DFT results

- Sc$_{4}$AgNi$_{2}$Mg in R$\bar{3}$m, No. 166: HSE06 calculated band-gap energy 0.00 eV
- ScBN$_{2}$ in C2/m, No. 12, under uniaxial strain of -2% in the [100] direction: r2SCAN strain energy E$_{s}$ 4.339 meV/atom, uniaxial stress (tension positive) -7.423 GPa
- C$_{8}$H$_{10}$N$_{14}$O$_{4}$ in P$\bar{1}$, No. 2, biaxial ε$_{∥}$ = +1%, (001) plane: rVV10 V/N 9.8 Å^3/atom; vs lab value: unstrained C8H10N14O4 (P-1): volume 9.96 Å³/atom (150 K, diffraction)
- Cd$_{3}$BeS$_{2}$Te$_{2}$ in Pm, No. 6, biaxial ε$_{∥}$ = +0.75%, (001) plane: PET-OMat-S (machine-learned potential) V/N 27.8 Å^3/atom
- Mn$_{3}$CoPtNi in P4mm, No. 99: PBEsol E$_{form}$ -0.01 eV atom⁻¹
- Cs$_{3}$NaTe$_{4}$ in Immm, No. 71: HSE06 V/N 49.8 Å^3/atom
- Ta2RhAuCo2Cd2 in P-4m2, +1% biaxial strain in the (110) plane: PBEsol V/N 15.4 Å^3/atom
- CuMo$_{8}$ in I4/mmm, No. 139, under uniaxial strain of +1% in the [110] direction: PBEsol calculated band-gap energy 0.00 eV